Simulation summary

DFT (PBEsol) run on TcReTi (space group P-3m1) finished: calculated band gap Eg = 0.00 eV
DFT (r2SCAN) run on RuRbAs (space group P4/nmm) finished: bulk resistivity at room temperature = 34.8 uOhm cm
DFT (r2SCAN) run on Ca2InN (space group Cmcm) finished: volume = 21.9 Å^3/atom; vs observed: volume = 22.16 Å³/atom (diffraction)
DFT (PBEsol) run on LiBiW2O8 (space group C2) finished: volume = 12.8 Å^3/atom
hybrid DFT (HSE06) run on LaAgNb4O12 (space group P2) finished: calculated band gap Eg = 3.22 eV
derived from perturbation theory for the dielectric response (r2SCAN) run on ZrCdF₆ (space group R-3) finished: largest principal refractive index = 1.54, max. principal BEC of Zr = 4.86 e
vdW-DF-cx run on SnBaNa₂S₄ (space group I-42m) finished: crystal density = 3.42 g/cc; vs observed: SnBaNa2S4 (tetragonal, I-42d): density = 3.498 g/cm³ (single crystal, calculated from X-ray cell)
r2SCAN, of the electrons alone, at long wavelengths run on NbGa₃Ra₃Si₂O₁₄ (space group P1) finished: n = 1.850, birefringence δ = 0.051